Calculated properties

wurtzite MgO (space group P63mc)
functional: PBEsol
remark: without LO-TO splitting
highest optical phonon frequency at Γ: 521 cm^-1
expt.: MgO (rocksalt, Fm-3m): highest zone-centre phonon 401 cm⁻¹ (powder, IR absorption)

Ga2Al2AsSb3 (space group P3m1), +2% biaxial strain in the (11-20) plane, other dimensions held
functional: PBEsol
lowest zone-center optical phonon frequency (negative if imaginary): 39.30 cm^-1

Sr4SnTe5 (space group I4/mmm), +1.5% uniaxial strain along [001]
functional: MACE-MPA-0 (machine-learned potential)
cell volume per atom: 37.4 Å³ per atom

In2LuAlSe5S (space group P1, No. 1)
functional: DD-PBE0
calculated E_gap: 1.49 eV

Na2LiPO4 (space group I-42m)
functional: MACE-MPA-0 (machine-learned potential)
B0: 59 GPa

Rb3SbTe3 (space group R3m, No. 160), with the lattice vectors of Cs3SbTe3
functional: MACE-MPA-0 (machine-learned potential)
remark: without LO-TO splitting
highest optical phonon frequency at Γ: 145 cm^-1

CoNi3Ga4Ge4 (space group I-42m, No. 121)
functional: r²SCAN
mean density of states in a window of roughly ±0.4 eV centred on EF: 0.459 states/eV per atom

RbK2InCl4 (space group P2/m, No. 10)
functional: PET-OMat-S (machine-learned potential)
cell volume per atom: 34.1 Å³ per atom